First-principles data

1. beta-NaFeO2-type ZnGeN2, +2.25% biaxial strain in the (001) plane: B3PW91 computed min. direct gap 3.342 eV; vs observed: unstrained ZnGeN2 (Pna21): band gap = 3.2 eV (powder, diffuse reflectance at room temperature)
2. LiCa2NS (space group P4/mmm, #123): HSE06 computed min. direct gap 2.108 eV
3. NaLiCdO2 (space group C2/m, #12), +2.25% biaxial strain in the (001) plane: HSE06 computed min. direct gap 2.397 eV, E(ε) − E(0) 5.185 meV atom⁻¹, average in-plane normal stress (+ tensile, − compressive) 2.753 GPa
4. GaAl3As4 (space group P-43m, #215): evGW0@PBEsol computed min. direct gap 1.946 eV; vs observed: Ga0.25Al0.75As (alloy, F-43m): smallest direct gap = 2.42 eV (300 K, Schottky barrier photoresponse)